iron trifluoride (space group No. 59) by r²SCAN+U => bulk modulus 53 GPa [experimental value: FeF3 (R-3c): bulk modulus 14 GPa (time-of-flight neutron powder diffraction to 8.28 GPa)]
Y2ZnGeO6 (space group Cc) by r2SCAN => density 5.56 g/cm³, energy above competing phases 18 meV/atom, cohesive energy 5.91 eV/atom
La1 Mo1 N3(010) surface (space group No. 33) by r2SCAN => surface energy 0.98 J/m²
Hf1 Mn3 Rh4(321) surface (space group No. 229) by r2SCAN => surface energy 2.31 J/m²
Al1 Bi1 Mn1 Sc2 (space group No. 1) by r²SCAN+rVV10 => formation energy -0.44 eV per atom
Hf1 N4 Zn4 (space group No. 1) by r2SCAN => volume 11.9 Å³ per atom
Au1 Ni1 Y1 Zn3 (space group No. 160) by r2SCAN => density 9.67 g/cm³, cohesive energy 3.24 eV/atom, states at Fermi level 0.012 per eV per atom
SbAsS3 (space group P21/c) by r2SCAN => shear modulus 8 GPa, Young's modulus 21 GPa
Ba2Nb2O5 (space group Cmcm) by r2SCAN => volume 15.1 Å³ per atom
Cl12 F4 Fe4 Si1 (space group No. 216) by r²SCAN+U+rVV10 => formation energy -1.51 eV per atom
Al1 Co4 Ga1 U4 (space group No. 47) by r2SCAN => volume 16.9 Å³ per atom
GaTi2SiN5 (space group P21/m) by r2SCAN => volume 10.5 Å³ per atom